Within HSE06+D3, phosphorus (P) (R-3m, rhombohedral) (+2.4% uniaxial strain along [0001]) is found to have an atomic volume of 29 Å3/atom. Experiment gives unstrained P (Cmce) a volume of 19.03 Å³/atom (293 K, diffraction).

ordered Hg0.125Zn0.875S0.75Se0.25 (P3m1, trigonal) was studied in DFT-r2SCAN, where its atomic volume equals 21 Å3/atom.

bcc iron (-1.6% uniaxial strain along [111]) was studied in EAM (force field), where its atomic volume equals 12 Å3/atom. Experimentally, unstrained Fe (Im-3m) has a volume of 11.77 Å³/atom (300 K, diffraction).

C2H2BClF3N (P-1, triclinic) (at 1 GPa) was studied in r²SCAN+D3(BJ)-ATM, where its atomic volume equals 11 Å3/atom. As measured, C2H2BClF3N (P-1) at ambient pressure has a volume of 12.98 Å³/atom (173 K, diffraction).

Cu3Tl2SeS (R3m) was studied in BEEF-vdW, where its atomic volume equals 23 Å3/atom.

Within DFT-PBEsol, CdPbPSb (I212121, orthorhombic) is found to have an atomic volume of 31 Å3/atom.

ordered Hg0.5Zn0.5Se0.875Te0.125 (P3m1, trigonal) was studied in BLYP, where its atomic volume equals 29 Å3/atom.

Within PET-OMat-S (machine-learned potential), TiCoNiAl (P42/mmc) is found to have an atomic volume of 13 Å3/atom.

Within DFT-PBEsol, PdAg2Se (Cmcm) is found to have an atomic volume of 18 Å3/atom.

Within DFT-r2SCAN, intermetallic TaAu3 (I4/mmm, tetragonal) is found to have an atomic volume of 17 Å3/atom.

ordered Cu2Zn0.5Cd0.5GeSSe3 (Cm, monoclinic) was studied in DFT-HSE06, where its atomic volume equals 22 Å3/atom.

Within DFT-PBEsol, magnesium orthostannate (Mg2SnO4) (C2/m, monoclinic) is found to have an atomic volume of 11 Å3/atom.